| formula | space group | system | observed | theory | mean atomic volume [Å3/atom] |
|---|---|---|---|---|---|
| SbAsS2I2 | P21/m | periodic 4/4 multilayer | - | rev-vdW-DF2 | 28.5 |
| Pb2HfZrO6 | P4mm | 2 + 2 superlattice | - | SevenNet-l3i5+D3(BJ) (machine-learned potential) | 14.6 |
| Zr2SnSiO8 | I-4m2 | - | - | DFT (PBE) | 12.4 |
| Zr2PdPtSi4 | Pm | 1 + 1 superlattice | - | PET-OMAD-S (machine-learned potential) | 15.4 |
| Mn2Al2SiGe | P4mm | periodic 1/1 multilayer | - | DFT (PBEsol) | 14.0 |
| TiSnO4 | Cmmm | periodic 3/3 multilayer | - | MACE-MPA-0 (machine-learned potential) | 11.6 |
| ditungsten nitride | R-3m | - | - | PET-OMat-S (machine-learned potential) | 12.2 |
| Ba2Sr2TeSe3 | P4/mmm | 1 + 1 superlattice | - | PET-OMat-S (machine-learned potential) | 36.3 |
| Zr2GeSiS2 | P-4m2 | - | - | PET-OMat-S (machine-learned potential) | 17.5 |
| NiPdAgSn | P4/nmm | periodic 1/1 multilayer | - | DFT (PBE) | 16.2 |
| GaAlCO | P3m1 | - | - | DFT (PBEsol) | 12.0 |
| MoWSi4 | Pmmn | periodic 2/2 multilayer | - | DFT (PBE) | 13.6 |
| cubic inverse perovskite Sr3GeO | - | - | Sr3GeO (Pnma): volume = 25.73 Å³/atom (diffraction) | DFT (PBEsol) | 25.0 |
| La2SbF2Br | P4mm | - | - | DFT (PBE) | 23.3 |
| Mg2TeSe | P4/nmm | periodic 4/4 multilayer | - | DFT (PBE) | 23.9 |
| nickel | Fm-3m | - | volume = 10.94 Å³/atom (diffraction) | PET-OMat-S (machine-learned potential) | 10.8 |
| zirconium diselenide | P-3m1 | - | - | PBE+D3(BJ) | 24.2 |
| Li2TaSbS6 | R3 | periodic 2/2 multilayer | - | PET-OMat-S (machine-learned potential) | 19.9 |
| SrCaNCl | R3m | - | - | PET-MAD-S 1.6+D3(BJ) (machine-learned potential) | 20.7 |
| Cu2AgIn | P4/mmm | - | - | PBE+D4 | 15.2 |
| InAlN2 | P3m1 | - | - | PET-OMAD-S+D3(BJ) (machine-learned potential) | 12.7 |
| LiGaS2 | P-3m1 | - | LiGaS2 (Pna21): volume = 20.01 Å³/atom (diffraction) | DFT-LDA | 15.6 |
| Ag2Se | Fm-3m | - | Ag2Se (P212121): volume = 19.86 Å³/atom (290 K, diffraction) | SevenNet-l3i5 (machine-learned potential) | 22.5 |
| NbCr2RuN2 | P4mm | - | - | DFT (PBE) | 11.0 |
| AlGaP2 | P-4m2 | periodic 1/1 multilayer | - | GFN1-xTB (tight binding) | 21.9 |
| Mg2CdZnSe2S2 | C2/m | periodic 2/2 multilayer | - | r2SCAN meta-GGA | 19.4 |
| NiPdSi2 | P21/m | - | - | DFT (PBEsol) | 13.3 |
| Ba2F2IBr | P4mm | periodic 1/1 multilayer | - | MACE-MPA-0 (machine-learned potential) | 28.6 |
| Sn | P63/mmc | - | Sn (I41/amd): volume = 27.05 Å³/atom (diffraction) | r2SCAN meta-GGA | 27.3 |
| ferroelectric LN | R3c | - | volume = 10.62 Å³/atom (300 K, diffraction) | PET-OMat-S+D3(BJ) (machine-learned potential) | 10.7 |
| ZrNbN2 | P-6m2 | - | - | PET-OMat-S (machine-learned potential) | 11.5 |
| Fe6NiPt | P4/mmm | periodic 2/2 multilayer | - | DFT (PBEsol) | 11.8 |